YbAl3B4O12 (R32): calculated and measured properties

Lattice constant c
- experiment: 7.189 Å (single crystal, X-ray diffraction)
- experiment: 7.189 Å (diffraction)
- experiment: 7.213 Å (huntite)
- calculated, r²SCAN: 7.171 Å

Volume
- experiment: 8.88 Å³/atom (diffraction)
- calculated, r²SCAN: 8.92 Å³/atom

Density
- experiment: 4.574 g/cm³
- calculated, r²SCAN: 4.55 g/cm³

Lattice constant a
- experiment: 9.251 Å (single crystal, X-ray diffraction)
- experiment: 9.278 Å (huntite)
- calculated, r²SCAN: 9.258 Å